First-principles data

β-Ga2O3, Ni at the Ga position (6-fold site), 8.33% Ni doping by r²SCAN+rVV10 => calculated widest gap near the Fermi level 0.852 eV, calculated gap between filled and empty levels 0.683 eV; vs observed: undoped Ga2O3 (C2/m): band gap 4.9 eV (direct)
YZn6Ga2 (space group P4/mmm), neutral Y vacancy, 36-atom cell, from the pure elements by HSE06 (remark: doubtful: it includes the strain energy of another functional's geometry) => formation energy 3.39 eV
trigonal BaFeTeO6 (space group P312, No. 149), (11-20) face, 5.1 Å thick film by HISS => ionization energy 8.70 eV
tetragonal VO2 (space group I4/m, No. 87), (100) face, 15.0 Å thick film by LDA => magnetic moment 0.33 μB per atom
Y4Ag2ZnAl (space group R-3m) by r²SCAN+SOC => calculated band gap 0.00 eV
rhombohedral WMoSe4 (space group R3m, No. 160), neutral W on the Mo site, supercell size: 24 atoms by GFN1-xTB (tight binding) (remark: doubtful: it relaxed to a cell whose proportions differ from the given one's by over 8%) => calculated widest gap near the Fermi level 1.130 eV, calculated gap between filled and empty levels 1.130 eV; vs observed: Mo0.5W0.5Se2 (monolayer, P63/mmc): optical gap 1.65 eV (monolayer, 12 K, photoluminescence)
W4Mo (space group I4/m), (100) surface, 7.0 Å film by PBEsol => surface energy 3.96 J/m²
tetragonal TaAl (space group I4_1/amd, No. 141), Ge at the Al position, substituted fraction x = 1/18 by LDA => density of states within about 0.4 eV of the Fermi level 0.601 states/eV per atom
tetragonal Ba2ZrSnO6 (space group I4/mmm, No. 139), F at the O position, substituted fraction x = 1/18 by r²SCAN+D3(BJ) (remark: doubtful) => calculated widest gap near the Fermi level 2.824 eV; vs observed: undoped BaZr0.5Sn0.5O3 (alloy, Pm-3m): band gap 4.2 eV (UV-vis diffuse reflectance at room temperature)
tetragonal SrAg2Al2 (space group I4/mmm, No. 139) by r²SCAN+SOC => density of states within about 0.2 eV of the Fermi level 0.458 states/eV per atom
monoclinic SrHOBr (space group C2/m, No. 12), S at the O position, substituted fraction x = 1/8 by HSE06 => calculated widest gap near the Fermi level 5.002 eV, calculated gap between filled and empty levels 5.002 eV
triclinic Sc6GeAs2Te3 (space group P-1, No. 2), neutral Te on the Sc site (next to 1 As, 2 Ge and 3 Te), supercell size: 36 atoms by r2SCAN => mean outward shift of the defect site's first shell of neighbours 0.148 Å, largest shift of a host atom 0.328 Å
rhombohedral VFe4AlSi2 (space group R-3m, No. 166) by HSE06 => calculated widest gap near the Fermi level 1.436 eV, calculated gap between filled and empty levels 1.436 eV
monoclinic Zn4SiGe3O12 (space group Cm, No. 8) by r2SCAN (remark: doubtful: the cell and its end members may not have kept one structure) => energy of mixing from ZnSiO3 and ZnGeO3 in the Ibam structure 1.371 meV/atom
tetragonal In3P2As (space group P-4m2, No. 115) by DD-r²SCANH => calculated widest gap near the Fermi level 1.039 eV, calculated gap between filled and empty levels 1.039 eV
monoclinic MgZn2O3 (space group P2_1/m, No. 11) by LDA => calculated widest gap near the Fermi level 1.967 eV, calculated gap between filled and empty levels 1.967 eV; vs observed: MgZn2O3 (alloy, P63mc): band gap 3.99 eV (film, optical transmission)